compound	symmetry	system	theory	remark	result	experiment
La2Rh4AuAs3	P-4m2	neutral La-on-Rh antisite (site 2 of 3), 30-atom cell	HSE06	doubtful: the average over energy may be far from the value at the Fermi level itself, and can even change the other way	density of electronic states g(E) within roughly 0.4 eV on either side of the Fermi level 0.359 states/eV per atom	-
Ca3Sc3ZnS8	R-3m	-	LDA	-	density of electronic states g(E) within roughly 0.4 eV on either side of the Fermi level 0.249 states/eV per atom	-
Au$_{5}$Sc	P-62m, hexagonal	cadmium substituting for gold (Cd$_{Au}$) (next to 10 Au and 2 Sc), substituted fraction x = 1/30	MS-B86bl	-	density of electronic states g(E) within roughly 0.4 eV on either side of the Fermi level 0.483 states/eV per atom	-
MgNiRh$_{2}$	I-4m2, tetragonal	neutral rhodium vacancy (V$_{Rh}$) (site 2 of 2), 32 atoms/cell	PBEsol	doubtful: the average over energy may be far from the value at the Fermi level itself, and can even change the other way	density of electronic states g(E) within roughly 0.4 eV on either side of the Fermi level 1.119 states/eV per atom	-
O$_{6}$RuSnSr$_{2}$	C2/m, monoclinic	-	SCAN	doubtful: the run may have ended in a false, metastable or unconverged electronic or spin state	density of electronic states g(E) within roughly 0.4 eV on either side of the Fermi level 0.685 states/eV per atom; largest atomic spin magnetic moment 0.000 μ_B	-
NbW3CN3	P-6m2	Ta substituting for W, 1 in 9	r2SCAN+rVV10	-	density of electronic states g(E) within roughly 0.4 eV on either side of the Fermi level 0.312 states/eV per atom	-
Co7NiSiGe3	Pm	Fe substituting for Co (site 5 of 7), 1 in 14	r2SCAN	-	density of electronic states g(E) within roughly 0.4 eV on either side of the Fermi level 0.593 states/eV per atom; spin polarization near E$_{F}$ -34.76 %; net spin magnetisation per cell 13.88 μ_B; largest atomic spin magnetic moment 2.864 μ_B	-
Co$_{8}$Nb$_{2}$TaW	P3m1, trigonal	neutral cobalt vacancy (V$_{Co}$) (site 2 of 4), 36 atoms/cell	r2SCAN	-	density of electronic states g(E) within roughly 0.4 eV on either side of the Fermi level 1.155 states/eV per atom; spin polarization near E$_{F}$ -19.61 %; net spin magnetisation per cell 35.44 μ_B; largest atomic spin magnetic moment 1.709 μ_B	-
fluorite-type AuIn$_{2}$	-	arsenic substituting for gold (As$_{Au}$), substituted fraction x = 1/8	SOGGA	-	density of electronic states g(E) within roughly 0.4 eV on either side of the Fermi level 0.337 states/eV per atom	-
Ca$_{2}$InZn$_{7}$	C222, orthorhombic	copper substituting for zinc (Cu$_{Zn}$) (site 3 of 5), substituted fraction x = 1/21	PBEsol	-	density of electronic states g(E) within roughly 0.4 eV on either side of the Fermi level 0.443 states/eV per atom	-
Al$_{2}$Np	Fd-3m, cubic	-	PBEsol+SOC	-	density of electronic states g(E) within roughly 0.4 eV on either side of the Fermi level 1.786 states/eV per atom; largest atomic spin magnetic moment 3.354 μ_B; maximum magnitude of the site-projected orbital moment 2.674 μ_B	ordered moment 1.5 μB (polycrystal, for Np, neutron diffraction)
Al$_{6}$Ba$_{2}$CuPd	R-3m, rhombohedral	-	r2SCAN+D3(BJ)-ATM	-	density of electronic states g(E) within roughly 0.4 eV on either side of the Fermi level 0.271 states/eV per atom	-
MgNiP	P6$_{3}$/mmc, hexagonal	tellurium substituting for phosphorus (Te$_{P}$), substituted fraction x = 1/8	TPSS	-	density of electronic states g(E) within roughly 0.4 eV on either side of the Fermi level 0.448 states/eV per atom	-
C$_{5}$HfTi$_{4}$	C2/m, monoclinic	neutral titanium vacancy (V$_{Ti}$) (site 2 of 2), 30 atoms/cell	rev-vdW-DF2	-	density of electronic states g(E) within roughly 0.4 eV on either side of the Fermi level 0.277 states/eV per atom	-
Cu$_{2}$PdZn$_{3}$	P4/mmm, tetragonal	-	LDA	-	density of electronic states g(E) within roughly 0.4 eV on either side of the Fermi level 0.278 states/eV per atom	-
B2 cobalt aluminide	-	zirconium substituting for aluminum (Zr$_{Al}$), substituted fraction x = 1/16	PBEsol	-	density of electronic states g(E) within roughly 0.4 eV on either side of the Fermi level 0.548 states/eV per atom	-